| Compound | Space group | Case | Functional | Remark | Formation energy [eV per atom] | expt. |
|---|---|---|---|---|---|---|
| SnPt2Se6 | C2/m | - | DFT (LDA) | doubtful: it includes the strain energy of another functional's geometry | -0.41 | - |
| beta-GaSe | P63/mmc | two-dimensional (2D) nanosheet, number of layers: 1 | PBE+D3(BJ) | - | -0.50 | - |
| BaMnGe | P4/nmm | - | DFT-PBE | doubtful: it includes the strain energy of another functional's geometry | -0.22 | - |
| Fe3Ni2 | C2/m | - | SevenNet-0 (machine-learned potential) | - | -0.01 | - |
| Sn3PbS4 | Pm-3m | - | MACE-MPA-0 (machine-learned potential) | - | -0.44 | - |
| orthorhombic NiGe | - | - | DFT-r2SCAN | doubtful: it includes the strain energy of another functional's geometry | -0.26 | - |
| Sn3SiGe2C6 | Cm | - | DFT-PBEsol | doubtful: it includes the strain energy of another functional's geometry | 0.55 | - |
| WMoS2Se2 | Cm | sheet, 1 layer | DFT (LDA) | - | -0.83 | - |
| CoZnTe2 | R3m | - | MACE-MPA-0 (machine-learned potential) | - | -0.13 | - |
| Mg5AlIn | C2/m | - | DFT-PBE | - | -0.04 | - |
| HfGeSn2O8 | I-4m2 | - | DFT-PBEsol | - | -1.82 | - |
| Sb4S3Se3 | Pmn21 | - | r2SCAN+D3(BJ) | - | -0.33 | - |
| In2GaP3 | P3m1 | - | MACE-MPA-0+D3(BJ) (machine-learned potential) | - | -0.22 | - |
| Ge3Hf3N8 | C2 | - | DFT (LDA) | - | -1.03 | - |
| Na4MoWO8 | F-43m | - | DFT-PBE | - | -2.11 | - |
| IrCoSi2 | P21 | - | DFT-PBEsol | doubtful: it includes the strain energy of another functional's geometry | -0.64 | - |
| Cd4Te3S | P-43m | - | DFT-PBE | - | -0.49 | - |
| HfZr3 | P63/mmc | - | DFT-PBEsol | - | 0.00 | - |
| β-Si3N4 | P63/m | - | PET-OMat-S (machine-learned potential) | - | -1.16 | formation enthalpy -828 kJ/mol (powder, 298.15 K, fluorine combustion calorimetry) |
| NiRu3Si8 | Pm-3m | - | DFT-PBE | - | -0.30 | - |
| B2 ZrRu | Pm-3m | - | DFT (LDA) | doubtful: it includes the strain energy of another functional's geometry | -0.64 | formation enthalpy -137 kJ/mol (calorimetry) |
| La3LuO6 | R-3 | - | revPBE | doubtful: it includes the strain energy of another functional's geometry | -3.36 | - |
| PdSn4 | Ccce | - | DFT-r2SCAN | doubtful: it includes the strain energy of another functional's geometry | -0.16 | formation enthalpy -0.2798 eV/atom |
| ScIn2AlN4 | Cm | - | DFT-PBEsol | - | -0.74 | - |